Computed values

| crystal | symmetry | system | experiment | method | volume [Å³ per atom] |
|---|---|---|---|---|---|
| Al3 Ga1 S6 | R3 | [0001] axis strained uniaxially by +2.25% | - | MACE-MPA-0 (machine-learned potential) | 18 |
| Li2TaNbO6 | R3 | +2.4% biaxial strain in the (0001) plane | - | PET-MAD-S 1.6 (machine-learned potential) | 11 |
| PtCu4 | R-3m | +1.5% biaxial strain in the (0001) plane | - | SevenNet-l3i5 (machine-learned potential) | 13 |
| Hf1 O4 Zr1 | Pc | at 8 gigapascals | - | GGA-PBEsol | 11 |
| tetragonal BaNi₂As₂ | I4/mmm | [110] axis strained uniaxially by +2.4% | - | MACE-MPA-0 (machine-learned potential) | 20 |
| stishovite (SiO2) | P42/mnm | - | volume = 7.77 Å³/atom (300 K, diffraction) | GGA-PBEsol | 8 |
| O6 Ru1 Sr2 Ti1 | P4/mmm | - | - | GGA-PBE | 12 |
| Ru3Cu2NiAl6 | Cmmm | -3.6% uniaxial strain along [010] | - | PET-MAD-S 1.6 (machine-learned potential) | 13 |
| Hf3 N2 Zr1 | Cc | - | - | SevenNet-l3i5 (machine-learned potential) | 16 |
| ZnMnSeTe | R-3m | no spin | - | GGA-PBEsol | 19 |
| Bi2 O9 Pb4 | P3̄m1 | - | - | MACE-MPA-0 (machine-learned potential) | 17 |
| Hg2 Se3 Te3 Zn4 | P3m1 | - | - | SevenNet-l3i5 (machine-learned potential) | 29 |
| Mo3VS8 | Pmm2 | - | - | PBE+D3(BJ) | 17 |
| Al3 As2 Ga3 N4 | Cm | - | - | GGA-PBE | 15 |
| NiAs-type MoN | - | +0.75% (112̄0) biaxial strain | unstrained MoN (P63mc): volume = 10.01 Å³/atom (diffraction) | PET-OMAD-S (machine-learned potential) | 10 |
| rock-salt SnSb | - | - | volume = 28.79 Å³/atom (diffraction) | WC | 28 |
| β-MgPd₃ | Pm3̄m | - | - | PET-OMat-S (machine-learned potential) | 16 |
| Ge4 S1 Se3 | P1̄ | - | - | r2SCAN+rVV10 | 23 |
| Bi1 Fe1 Ru2 | Fm3̄m | - | - | SevenNet-l3i5 (machine-learned potential) | 16 |
| HgMnSe2 | P3m1 | - | - | GGA-PBE | 28 |
| Ni2 Pd1 Pt3 Si3 | Amm2 | - | - | GGA-PBEsol | 13 |
| In1 N4 Sc2 Y1 | R3̄m | [0001] axis strained uniaxially by -1.2% | - | PET-MAD-S 1.6+D3(BJ) (machine-learned potential) | 12 |
| O9 Sn1 Sr3 Ti2 | Cmmm | +2.4% (001) biaxial strain | - | rigid-ion Morse (force field) | 13 |
| cubic LaAlO₃ | - | [001] axis strained uniaxially by -1% | unstrained LaAlO3 (Pm-3m): volume = 11.11 Å³/atom (diffraction) | PBEsol+D4 | 11 |
| Mn1 Si1 | F4̄3m | - | Mn1 Si1 (P213): volume = 11.82 Å³/atom (diffraction) | GGA-PBE | 20 |
| HfAlCSi | R3m | - | - | GGA-PBE | 14 |
| Al3 As2 In1 P2 | Pmm2 | [100] axis strained uniaxially by +1.6% | - | MACE-MPA-0 (machine-learned potential) | 23 |
| Cd1 O2 Sn1 | P4/nmm | at 0.5 gigapascals | - | PBE+D3(BJ) | 16 |
| eskolaite (Cr₂O₃) | - | [112̄0] axis strained uniaxially by +0.75% | unstrained Cr2O3 (R-3c): volume = 9.64 Å³/atom (diffraction) | CHGNet 0.3.0 (machine-learned potential) | 10 |
| O1 Sn6 | P3̄1c | - | - | SevenNet-0 (machine-learned potential) | 23 |
| Cr2 N4 Ti1 Zr1 | Pmm2 | [010] axis strained uniaxially by +0.5% | - | GGA-PBEsol | 10 |
| Ga1 Se1 Te1 Tl1 | P6₃mc | - | - | PBE+D3(BJ) | 30 |